{"formula": "Rh3PtAl4", "sg": "Pmmm, no. 47", "case": "at 1.5 GPa", "xc": "MACE-MPA-0 (machine-learned potential)", "volume [Å³/atom]": 13.7}
{"formula": "ordered BaGa0.5Al0.5", "sg": "R3m, no. 160", "xc": "r2SCAN+D3(BJ)", "lowest optical phonon at the zone centre (negative if imaginary) [cm⁻¹]": 54.23}
{"formula": "SrCaHf2N4", "sg": "P4mm, no. 99", "xc": "DFT-PBEsol", "remark": "without LO-TO splitting", "top optical phonon [cm-1]": 743}
{"formula": "stannite Cu2ZnSiTe4", "case": "biaxially strained by +1.2% in the (100) plane", "xc": "PET-OMat-S+D3(BJ) (machine-learned potential)", "lowest optical phonon at the zone centre (negative if imaginary) [cm⁻¹]": 48.00}
{"formula": "MoVS2Se2", "sg": "P3m1, no. 156", "case": "at 1 GPa", "xc": "HSE06+D3(BJ)", "net moment [μB/atom]": 0.17}
{"formula": "ScCu2YO4", "sg": "P-3m1", "xc": "DFT-r2SCAN", "density [g/cm³]": 4.804, "mean distance to the nearest neighbour [Å]": 1.911, "lattice constant a [Å]": 3.381, "lattice constant c [Å]": 11.35, "mean distance from the Y site to its 6 nearest neighbours [Å]": 2.240}
{"formula": "HfSnO4", "sg": "Cmmm, no. 65", "case": "-4.5% biaxial (001) strain at constant perpendicular cell length", "xc": "DFT-PBEsol", "energy relative to the unstrained cell [meV/atom]": 79.88, "mean in-plane stress, positive in tension [GPa]": -25.16}
{"formula": "Cd4Hg2Se2Te3S", "sg": "C2, no. 5", "xc": "SevenNet-0+D3(BJ) (machine-learned potential)", "bulk modulus [GPa]": 44}
{"formula": "RbKNa2SeS", "sg": "Imm2, no. 44", "xc": "DFT-PBEsol", "transverse speed of sound in a polycrystal [km/s]": 2.047, "elastic Debye temperature [K]": 224.0}
{"formula": "Ti3InB", "sg": "Pm-3m", "xc": "HSE12", "Poisson's ratio (Hill average)": 0.189, "longitudinal speed of sound in a polycrystal [km/s]": 7.255, "transverse speed of sound in a polycrystal [km/s]": 4.494, "elastic Debye temperature [K]": 588.1}
{"formula": "ScVB4", "sg": "Immm, no. 71", "xc": "DFT (LDA)", "remark": "doubtful: it includes the strain energy of another functional's geometry", "energy of formation [eV/atom]": -0.87}
{"formula": "In2Ga4NP4As", "sg": "P1, no. 1", "case": "+1% biaxial (100) strain at constant perpendicular cell length", "xc": "DFT-PBEsol", "lowest optical phonon at the zone centre (negative if imaginary) [cm⁻¹]": 64.13}
{"formula": "Ti3O", "sg": "R-3c", "xc": "DFT-PBEsol", "volume [Å³/atom]": 13.3, "experiment": "Ti3O (P-31c): volume = 13.72 Å³/atom (diffraction)"}
{"formula": "ZnSnPAs", "sg": "I2_12_12_1, no. 24", "xc": "HISS", "volume [Å³/atom]": 23.6}
{"formula": "Sc3RhGa2", "sg": "P4/mmm", "xc": "DFT-PBEsol", "energy of formation [eV/atom]": -0.77}
{"formula": "BaSrY4O8", "sg": "F-43m, no. 216", "xc": "DFT-PBEsol", "static permittivity": 14.7}
{"formula": "SbAsO4", "sg": "I4_1/a, no. 88", "xc": "DFT-HSE06", "remark": "without LO-TO splitting", "top optical phonon [cm-1]": 814}
{"formula": "AgBO2", "sg": "I-42d, no. 122", "xc": "rev-vdW-DF2", "shear modulus (Hill average) [GPa]": 82.24, "Young's modulus (Hill average) [GPa]": 217.0, "Poisson's ratio (Hill average)": 0.319, "longitudinal speed of sound in a polycrystal [km/s]": 6.783, "transverse speed of sound in a polycrystal [km/s]": 3.497}
{"formula": "NbWMo2", "sg": "P4/mmm, no. 123", "xc": "DFT-r2SCAN", "remark": "without LO-TO splitting", "top optical phonon [cm-1]": 273}
{"formula": "Ca2Ag3Au", "sg": "R-3m, no. 166", "xc": "vdW-DF-C09", "volume [Å³/atom]": 21.2}
{"formula": "Nb2VC3", "sg": "P4/mmm, no. 123", "xc": "DFT-HSE06", "density of states within about 0.4 eV of the Fermi level [states/eV per atom]": 0.370}
{"formula": "La4Ti3O12", "sg": "R-3, no. 148", "case": "biaxially strained by +1.2% in the (11-20) plane", "xc": "DFT-HSE06", "computed smallest direct gap [eV]": 4.566, "experiment": "unstrained La4Ti3O12 (R-3): band gap = 3.95 eV (powder, diffuse reflectance onset)"}
{"formula": "NbV3Au3", "sg": "P6mm", "xc": "DFT-PBEsol", "remark": "not the ground state; doubtful", "computed band gap [eV]": 0.00}
{"formula": "Co2HfGa", "sg": "P4/mmm, no. 123", "xc": "MACE-MPA-0 (machine-learned potential)", "lowest optical phonon at the zone centre (negative if imaginary) [cm⁻¹]": 104.1}
{"formula": "La4Sc", "sg": "R-3m, no. 166", "case": "at 1 GPa", "xc": "DFT-r2SCAN", "change in volume [%]": -3.587}
{"formula": "Sc2IrCo", "sg": "Fm-3m", "xc": "DFT-r2SCAN", "density of states within about 0.2 eV of the Fermi level [states/eV per atom]": 0.327, "mean Fermi velocity [10⁵ m/s]": 5.455, "spin polarisation near the Fermi level [%]": 10.71, "largest spin moment on one atom [μB]": 1.273, "Drude plasma energy (mean over directions) [eV]": 4.244, "resistivity times mean free path, ρλ (mean over directions) [10⁻¹⁶ Ω m²]": 16.62}
{"formula": "PtGaSi", "sg": "F-43m, no. 216", "xc": "DFT-r2SCAN", "remark": "doubtful: two programs disagree under PBEsol", "electron-phonon coupling constant λ": 0.796}
{"formula": "W3NbSi8", "sg": "P4/mmm, no. 123", "xc": "PET-OMAD-S (machine-learned potential)", "elastic constant C44 [GPa]": 159.7, "Poisson's ratio (Hill average)": 0.195, "longitudinal speed of sound in a polycrystal [km/s]": 6.757, "transverse speed of sound in a polycrystal [km/s]": 4.158, "elastic Debye temperature [K]": 571.9}
{"formula": "Sr2SiGeN4", "sg": "I-4, no. 82", "xc": "RPA@r2SCAN", "energy of formation [eV/atom]": -0.96}
{"formula": "3R-WS2", "sg": "R3m", "case": "+1.2% biaxial strain in the (0001) plane", "xc": "GFN1-xTB (tight binding)", "remark": "doubtful: it relaxed to a cell whose proportions differ from the given one's by over 8%", "volume [Å³/atom]": 17.3, "experiment": "unstrained WS2 (R3m): volume = 17.74 Å³/atom (diffraction)"}
{"formula": "K2Na2SnO4", "sg": "C2/m", "case": "on the lattice of K2Na2PbO4", "xc": "DFT-HSE06", "mean distance to the nearest neighbour [Å]": 2.248, "mean distance from the Sn site to its 6 nearest neighbours [Å]": 2.190}
{"formula": "GaVO4", "sg": "Cmcm, no. 63", "xc": "PET-MAD-S 1.6 (machine-learned potential)", "volume [Å³/atom]": 11.5}